formula, space group, system, method, atomic volume [A^3/atom], measured
HP1-silicon disulfide, -, +0.8% uniaxial deformation along [010], r2SCAN+D3(BJ), 22.9, unstrained SiS2 (I-42d): volume = 21.34 Å³/atom (diffraction)
3R-gallium selenide, -, +0.8% uniaxial deformation along [1-100], HSE06+D3, 25.1, unstrained GaSe (P63/mmc): volume = 24.13 Å³/atom (diffraction)
MgZn5Se6, P3m1, -, PBEsol, 23.0, -
In2Al2AsBi3, P3m1, -, vdW-DF3-opt1, 32.5, -